First-principles data

Formula; Symmetry; Case; Theory; Remark; Result; expt.
manganese silicon telluride; P-31c; neutral V_Te defect, 44-atom simulation cell, with respect to the elemental phases; HSE06; "not the ground state; doubtful: it includes the strain energy of another functional's geometry"; formation energy E_f 1.85 eV; -
InAlSe2; Cc; Bi_Se defect (site 2 of 2), substitution level 1/16; HSE06; -; calculated maximum bandgap in the neighbourhood of the Fermi energy 0.350 eV; -
(110) TaMn5Al4 surface; P4/mmm; 8.4 Å thick; PBEsol; -; E_surf 2.14 J m⁻²; -
Co4Pd; R-3m; -; HSE06; doubtful: it includes the strain energy of another functional's geometry; formation enthalpy -0.08 eV/atom; -
Hg7ZnTe8; Amm2; neutral Te interstitial, 32-atom cell, from the pure elements; r2SCAN; doubtful: the cell, or its vacuum, may be too small for this result; formation energy E_f 1.34 eV; -
Sn2Ge5C; Pm; -; HSE06; -; density of states N(E) averaged over approximately EF ± 0.4 eV 0.089 states/eV per atom; -
Y4Ru3Rh; P4/mmm; neutral V_Ru defect (site 1 of 3), simulation box of 32 atoms; r2SCAN; -; "mean radial displacement of the defect's first coordination shell (positive outward) -0.002 Å; displacement d_max of the most displaced host atom 0.016 Å"; -
Sn5SiGe6; P1; neutral V_Sn defect (next to 1 Ge and 3 Sn), 24-atom simulation cell, with respect to the elemental phases; PBEsol; -; formation energy E_f 1.39 eV; -
Ni3GaB; R-3m; -; PBEsol; -; density of states N(E) averaged over approximately EF ± 0.4 eV 0.550 states/eV per atom; -
YPd4Zn8; C2/m; Mg_Zn defect (12-fold site), substitution level 1/16; HSE06; -; density of states N(E) averaged over approximately EF ± 0.4 eV 0.369 states/eV per atom; -
RhTeCl; C2/m; two-dimensional (2D) nanosheet, N = 2 layers; LDA; -; calculated smallest direct gap 0.792 eV; bulk RhTeCl (C2/m): band gap = 0.7 eV (295 K, transmission EELS excitation onset)
Ag2Cu3; R-3m; -; r²SCAN+SOC; -; density of states N(E) averaged over approximately EF ± 0.2 eV 0.279 states/eV per atom; -
CrPdP; -; slab cut parallel to the (10-10) plane, ≈11 Å thick, Cr → Mo substitution at the outermost Cr sites; r2SCAN; doubtful; magnetic moment per atom 0.61 μ_B/atom; -
(100) Sr4Sb2N surface; I4/mmm; 12.6 Å thick; r2SCAN; -; E_surf 0.67 J m⁻²; -
TaMo; P4mm; -; HSE06; doubtful: it includes the strain energy of another functional's geometry; formation enthalpy -0.18 eV/atom; -
Eu2Ca4Sn5Pb3; C2; -; HSE06; -; calculated bandgap 0.00 eV; -